Simulation summary

According to r²SCAN+D4, Bi₃Mg₄Rb (No. 123) (remark: doubtful: it includes the strain energy of another functional's geometry) has a ΔHf of -0.47 eV/atom.
According to HSE06+D3(BJ), PtSnZrS₆ (No. 156) has a calculated band gap of 1.05 eV.
According to HSE06, AsNO (No. 9) (on the lattice of PNO) has a calculated band gap of 4.48 eV.
At the OFR2 level, Ba3OSe2 (P-3m1) shows a cell volume per atom of 29.6 Å³/atom.
Experimentally, WSe2 (P63/mmc) has a volume of 20.15 Å³/atom (diffraction). According to GFN1-xTB (tight binding), 2H-WSe₂ (No. 194) has a cell volume per atom of 18.9 Å³/atom.
According to HSE06, VTaB₄ (No. 191) (1 + 1 superlattice) has a cell volume per atom of 8.4 Å³/atom.
At the LDA level, HfS₃ (No. 11) (+4.5% uniaxial strain along [010]) shows an energy difference ΔE with respect to the unstrained lattice of 17.32 meV per atom and a σ_uniaxial (tensile > 0) of 6.326 GPa.
At the HSE06 level, GaCd₃In₂Zn₂Sr₂ (No. 5) shows a cell volume per atom of 25.1 Å³/atom.
At the r2SCAN level, V2InN (P63/mmc) shows a ΔHf of -0.70 eV/atom.
At the rVV10 level, ordered MoS₀.₂₅Te₁.₇₅ (No. 156) (-2% uniaxial strain along [0001]) shows a lowest q = 0 optical phonon frequency ν_opt (minus sign if imaginary) of 17.21 cm⁻¹.
According to r2SCAN, CuLuSi (No. 186) has a calculated band gap of 0.00 eV.
At the r2SCAN level, AlIn₂NP₂ (No. 156) shows a ΔHf of -0.38 eV/atom.
According to r²SCAN+D3(BJ), InGaS3 (Cmc21) (+1.5% biaxial strain in the (010) plane, other dimensions held) (remark: without LO-TO splitting) has a highest Γ-point phonon frequency of 381 cm⁻¹.
According to r²SCAN+SOC, BaAsF (No. 63) (-1% biaxial strain in the (001) plane) has a cell volume per atom of 23.6 Å³/atom.
At the PBEsol level, Pb₂SrBr₅Cl (No. 8) shows a lowest q = 0 optical phonon frequency ν_opt (minus sign if imaginary) of 16.17 cm⁻¹, an ε∞ (isotropic average) of 4.296 and a n∞ (orientational average) of 2.073.
According to HISS, Rh2ZnIn (P4/mmm) (+2% biaxial strain in the (110) plane) has a cell volume per atom of 15.0 Å³/atom.
According to HSE12s, L12 Ni₃Si (+6.75% shear strain between [110] and [001]) has a DOS within ~0.2 eV of EF of 0.373 states/eV per atom, an average vF of 2.135 10⁵ m/s, an energy difference ΔE with respect to the unstrained lattice of 18.97 meV per atom and a τ of 8.601 GPa.
At the r2SCAN level, Zr₂N (No. 141) (+4.5% biaxial strain in the (001) plane) (remark: without LO-TO splitting) shows a highest Γ-point phonon frequency of 546 cm⁻¹.
At the PET-OMAD-S (machine-learned potential) level, ordered VSi₀.₇₅Ge₀.₂₅ (No. 146) shows a ΔHf of -0.47 eV/atom.
At the MACE-MPA-0 (machine-learned potential) level, InScB2Sb4 (I-42m) (remark: doubtful: it relaxed to a cell whose proportions differ from the given one's by over 8%) shows a lowest q = 0 optical phonon frequency ν_opt (minus sign if imaginary) of 51.44 cm⁻¹.
According to LDA, Pt₅Co (No. 189) (remark: doubtful: it includes the strain energy of another functional's geometry) has a ΔHf of 0.06 eV/atom.
As measured, unstrained MgSiN2 (wurtzite-derived orthorhombic, Pna21) has a highest zone-centre phonon of 1026 cm⁻¹ (powder, Raman). According to PBEsol, orthorhombic MgSiN₂ (No. 33) (+2.25% biaxial strain in the (100) plane) (remark: without LO-TO splitting) has a highest Γ-point phonon frequency of 910 cm⁻¹.
According to r2SCAN, MgCd5Te6 (Pm) has a calculated band gap of 1.44 eV.
At the HSE06 level, wurtzite MnO (remark: not the ground state) shows a lowest q = 0 optical phonon frequency ν_opt (minus sign if imaginary) of 104.4 cm⁻¹.
According to HSE06+BSE, SrCaBi2F10 (C2) has a lowest direct exciton binding energy of 1.135 eV, an EX (lowest bright state) of 4.915 eV and a refractive index at 589 nm including excitonic effects of 1.832.
At the r2SCAN level, Al₃Fe₄Si (No. 123) (remark: doubtful: it relaxed to a cell whose proportions differ from the given one's by over 8%) shows a ΔHf of -0.23 eV/atom.
According to PBEsol, Sn₄Ag (No. 139) has a bulk modulus K of 59 GPa.
According to LDA, Pb₃Mg₂ (No. 166) has a DOS within ~0.2 eV of EF of 0.476 states/eV per atom.
At the rVV10 level, InSbSe (No. 6) shows a calculated band gap of 0.65 eV.
According to r2SCAN, half-Heusler HfPtGe (F-43m) (+1.6% biaxial strain in the (111) plane) has a cell volume per atom of 19.6 Å³/atom.
According to HSE06, CuTiSi₂ (No. 129) has a calculated band gap of 0.00 eV.
According to PBEsol, Zr4AuInN2 (P-6m2) (remark: without LO-TO splitting) has a highest Γ-point phonon frequency of 515 cm⁻¹.